[PBE] perovskite YTiO₃(100) surface, 11.4 Å thick film: work function φ = 3.16 eV
[PBE] trigonal ordered Cd₀.₅Hg₀.₅S (P3m1), P_{S} (next to 1 Cd and 3 Hg), 1 out of 18: unit-cell edge length a = 4.215 angstrom, c-axis lattice parameter = 6.900 angstrom, average distance from the dopant site to its 4 nearest neighbors = 2.493 angstrom, volume change per atom = -0.126 %
[PBE+D3(BJ)] trigonal HfSnSe₄ (P3̄m1), Fᵢ×, 24-atom cell, chemical potentials of the pure elements: E_f = -1.61 eV
[LDA] 15R-SiC, N_{C} (site 4 of 5), 1 out of 20: unit-cell edge length a = 3.054 angstrom, c-axis lattice parameter = 37.44 angstrom, average distance from the dopant site to its 4 nearest neighbors = 1.901 angstrom, volume change per atom = -0.496 %
[HSE03] monoclinic TiSi₂O₆ (C2): theoretical largest energy gap near the Fermi level = 5.625 eV, theoretical occupied-unoccupied gap = 5.625 eV
[PBE+D3] BiSbSe₂Te, I_{Te} in a sheet, 25% I doping (remark: doubtful): net spin magnetic moment per cell = 0.043 μ_B, maximum local spin moment = 0.007 μ_B
[vdW-DF-cx] SrPd5 (P6/mmm): density of states N(E) averaged over approximately E_F ± 0.4 eV = 0.799 states/eV per atom
[HSE06] monoclinic Na₄MnFeCl₈ (P2/m) (remark: doubtful): theoretical largest energy gap near the Fermi level = 4.048 eV
[r2SCAN] rhombohedral VF₃ (R3̄c): maximum local spin moment = 1.883 μ_B
[PBEsol] CsI, thin (001)-oriented layer, thickness of about 8 Å, with substitution of the outermost Cs by K: electron affinity χ = 1.97 eV
[PBEsol] rutile-type MoO₂: atomic volume = 10.8 A^3/atom; vs experimental value: volume = 11.02 Å³/atom (diffraction)
[PBEsol] AlAs, thin (110)-oriented layer, thickness ≈ 12 Å: electron affinity χ = 4.23 eV
[r2SCAN] rhombohedral Zr₄CN₃ (R3̄m): density of states N(E) averaged over approximately E_F ± 0.4 eV = 0.291 states/eV per atom
[r2SCAN] Hf8C5 (R-3m), neutral C vacancy (site 3 of 3), 26-atom cell: density of states N(E) averaged over approximately E_F ± 0.4 eV = 0.427 states/eV per atom
[PBEsol] perovskite NaSbO₃(100) surface, 11.0 Å thick film: electron affinity χ = 5.33 eV
[SCAN] hexagonal Sc₆FeSb₂ (P6̄2m): density of states N(E) averaged over approximately E_F ± 0.4 eV = 0.892 states/eV per atom
[PBE] triclinic ordered Zr₀.₂₅Hf₀.₅Ti₀.₂₅O₂ (P1̄): mass per unit volume = 7.035 g cm⁻³, mean nearest-neighbour (NN) spacing = 2.030 angstrom, unit-cell edge length a = 4.824 angstrom, lattice parameter b = 5.761 angstrom, c-axis lattice parameter = 5.761 angstrom, Ti–neighbour distance averaged over the 6 closest atoms = 2.004 angstrom
[PBEsol] monoclinic Hg₄ZnCdTe₆ (C2) (remark: doubtful): electron band mass = 0.26 m_e
[PBE+D3(BJ)] orthorhombic ZrGeTe₄ (Cmc2₁), two-dimensional (2D) nanosheet, 2-layer slab: cleaving energy = 0.56 J/m2
[PBE+D3(BJ)] α-Bi₂SeO₅ (Aem2), Oᵢ×, 32-atom cell, chemical potentials of the pure elements: E_f = -0.33 eV
[optB88-vdW] monoclinic ordered In₀.₆₂₅Al₀.₃₇₅As₀.₂₅Sb₀.₇₅ (Pm) (remark: doubtful: it includes the strain energy of another functional's geometry): formation energy = -0.16 eV/atom
[PBEsol] orthorhombic SnO₂(010) surface (Pbca), 9.7 Å thick film: mean nearest-neighbour (NN) spacing = 2.009 angstrom, film thickness measured between the outermost atomic centers = 9.375 angstrom, shortest interatomic distance d_min = 1.969 angstrom
[PBEsol] rhombohedral NaInSe₂(112̄0) surface (R3̄m), 7.9 Å thick film: mean nearest-neighbour (NN) spacing = 2.684 angstrom, film thickness measured between the outermost atomic centers = 6.860 angstrom, shortest interatomic distance d_min = 2.598 angstrom
[r2SCAN] rhombohedral In₂NP (R3m), P_{In}× (next to 1 N), cell size N_atoms = 28 (remark: doubtful: the average over energy may be far from the value at the Fermi level itself, and can even change the other way): density of states N(E) averaged over approximately E_F ± 0.4 eV = 0.116 states/eV per atom
[r2SCAN] TiPtSi2 (Pmc21), (010) surface, 14.0 Å film: surface energy per unit area = 1.39 J/m2
[HSE06] monoclinic ordered Au₂As₀.₅P₂.₅ (Cm): theoretical E_g = 0.15 eV
[LDA] rhombohedral ZnGeN₂(112̄0) surface (R3m), 8.0 Å thick film: electron affinity χ = 5.33 eV
[LDA] orthorhombic CsAlSO (Imma): atomic volume = 23.2 A^3/atom
[r2SCAN] monoclinic CuGaBr₄ (P2/m): theoretical E_g = 0.40 eV
[r2SCAN] anti-NiAs-type NbN(101̄0) surface, 10.2 Å thick film: density of states N(E) averaged over approximately E_F ± 0.2 eV = 0.404 states/eV per atom
[PBE+D3(BJ)] rhombohedral BiSbSe₃ (R3m), two-dimensional (2D) nanosheet, 1 ML: cleaving energy = 0.41 J/m2
[r2SCAN] cubic CoNi₃Al₄ (Im3̄m), B_{Al}, 1 out of 16 (remark: doubtful: it includes the strain energy of another functional's geometry): ΔE_sub = 3.32 eV